Computed values

Sn2SbTaO6 (Pmm2, #25) / LDA (remark: doubtful: it includes the strain energy of another functional's geometry) / E_form: -1.89 eV atom⁻¹
SbNbO4 (Cmmm, #65) / MACE-MPA-0 (machine-learned potential) / cell volume per atom: 14.0 Å³/atom; vs measured: SbNbO4 (Pna21): volume 13.47 Å³/atom (diffraction)
RuCo4Si10 (R-3m, #166) / LAK / electronic density of states near the Fermi level (within about 0.4 eV): 0.345 states/eV per atom
YPdBi (F-43m, #216), using the YNiBi cell parameters / HSE06 / theoretical lowest direct band-gap energy E_dir: 1.407 eV; vs measured: unstrained YPdBi (F-43m): band gap 0.1 eV (4.6 K, scanning tunnelling spectroscopy)
fcc Ir (Fm-3m) / PBE / B_0: 351 GPa; vs measured: bulk modulus 355 GPa (fcc)
Pb2ZrNbO6 (P4/mmm, #123), +1% (001) biaxial strain / PBEsol / cell volume per atom: 13.9 Å³/atom
spinel CdAl2O4 / MACE-MPA-0 (machine-learned potential) / cell volume per atom: 10.8 Å³/atom
GaAl2Sb3 (Cc, #9) / PBEsol / E_form: -0.11 eV atom⁻¹
ZrTi2N3 (C2/m, #12), C2/m ordering / PET-OMat-S (machine-learned potential) / cell volume per atom: 10.5 Å³/atom
InAl3B2N6 (P3m1, #156) / PBE / theoretical lowest direct band-gap energy E_dir: 1.021 eV
HfWVC3 (P3m1, #156) / PBEsol (remark: doubtful: it includes the strain energy of another functional's geometry) / E_form: -0.45 eV atom⁻¹
AgIn (C2/m, #12) / PBEsol (remark: without LO-TO splitting) / highest phonon wavenumber at q = 0 (without LO–TO splitting): 161 cm⁻¹
PbSnS2 (P3m1, #156), using the PbZnS2 cell parameters / rev-vdW-DF2 / electronic density of states near the Fermi level (within about 0.2 eV): 0.373 states/eV per atom / Fermi velocity averaged over the Fermi surface: 3.848 10⁵ m/s
YSc2InN4 (I-4m2, #119), ε = -3% along [110], all other strain components zero / PET-OMat-S (machine-learned potential) / ΔE vs. the undeformed cell: 12.32 meV per atom / σ_uniaxial (tensile > 0): -10.70 GPa
BaSrRuTiO6 (F-43m, #216) / HSEsol / theoretical bandgap energy: 0.00 eV
weberite-type Y3TaO7 (C2221, #20), uniaxially strained by +2% along [010] / r2SCAN / direction-averaged hole mass m_h (harmonic mean): 1.849 m0
TaSbSe5 (I4mm) / MACE-MPA-0 (machine-learned potential) (remark: without LO-TO splitting) / highest phonon wavenumber at q = 0 (without LO–TO splitting): 253 cm⁻¹
In3Ga2P5 (R3m, #160), ε_biax = -4.5% in the (0001) plane, all other strains zero / LDA / electron band mass: 0.10 m0
Y3Ge6N11 (P4bm, #100) / PET-OMAD-S+D3(BJ) (machine-learned potential) / cell volume per atom: 12.7 Å³/atom
LiNbO2 (P63/mmc), -1.2% uniaxial strain along [0001] / GLLB-SC / direction-averaged hole mass m_h (harmonic mean): 0.719 m0
RuFeS4 (P2/m, #10) / PBEsol / lowest zone-center optical phonon frequency (negative if imaginary): 182.5 cm⁻¹
InB5N5P (P3m1, #156) / LDA / electronic density of states near the Fermi level (within about 0.4 eV): 0.275 states/eV per atom
Sc2Pt8GaSb (R3m, #160), at p = 3 GPa / PBE / electronic density of states near the Fermi level (within about 0.4 eV): 0.453 states/eV per atom
Mg4STe3 (P-4m2, #115), -0.75% (001) biaxial strain / HSE06@PBE / theoretical lowest direct band-gap energy E_dir: 2.821 eV